Simulation summary

Formula  Space group  Case  Theory  Average volume per atom [Å³/atom]  expt.
RbTlAg2Te2  P-3m1  P-3m1 order with 25% unlike pairs  HSE06 hybrid DFT  33.0  -
zinc-blende HgSe  F-43m  -  DFT-LDA  28.0  volume 27.98 Å³/atom (diffraction)
LuPo  P63/mmc  -  PET-MAD-S 1.6 (machine-learned potential)  29.7  LuPo (Fm-3m): volume 29.20 Å³/atom (diffraction)
Ag₄AuSc₅  P4/mmm, no. 123  -  PET-OMat-S (machine-learned potential)  20.2  -
TiTlLiF₆  P312, no. 149  -  SevenNet-0 (machine-learned potential)  16.9  -
Al₂In₃P₃As₂  R3m, no. 160  -1.2% biaxial strain in the (0001) plane  PET-OMat-S+D3(BJ) (machine-learned potential)  24.0  -
Nb2Ni  P4/nmm  -  SevenNet-l3i5 (machine-learned potential)  16.1  -
magnesium boron nitride  P4/mmm, no. 123  +0.75% biaxial strain in the (100) plane  HSE06 hybrid DFT  10.8  unstrained Mg3BN3 (P63/mmc): volume 12.46 Å³/atom (diffraction)